First-principles data

Na$_2$CaNb$_4$O$_8$ (Cmce, No. 64) | HSE | V/N: 12 Å^3/atom
KBa$_4$Be$_2$Ti$_2$B$_6$O$_{18}$ICl$_2$ (P4$_2$nm, No. 102) | r²SCAN | V/N: 15 Å^3/atom
Zr10Al9C16 (P63/mmc) | r²SCAN | V/N: 12 Å^3/atom
cesium metagermanate (Cs$_2$GeO$_3$) (C2/m, No. 12) | r²SCAN | V/N: 22 Å^3/atom; vs experiment: Cs2GeO3 (P21/c): volume 22.51 Å³/atom (diffraction)